Crystal, Symmetry, Theory, θD from the mean sound velocity [K], experiment
AuCdAlTe3, Cm, r²SCAN, 174.8, -
NbAs, "Cmcm, #63", r²SCAN, 444.3, "NbAs (Weyl semimetal phase, I41md): Debye temperature 450 K (single crystal, calorimetric, thermal relaxation calorimetry)"
AmBr2, "P2_1/c, #14", PBEsol, 126.6, -
PuSe, "Pm-3m, #221", PBEsol, 224.3, -
BaZnAlGa2, "Imm2, #44", r²SCAN, 303.4, -
Pt10PbSi, "Pmmm, #47", PBEsol, 212.4, -
Ca5Bi2OSe, "P4/mmm, #123", SG4, 277.5, -
MnIrCoGe, "F-43m, #216", r²SCAN, 362.3, -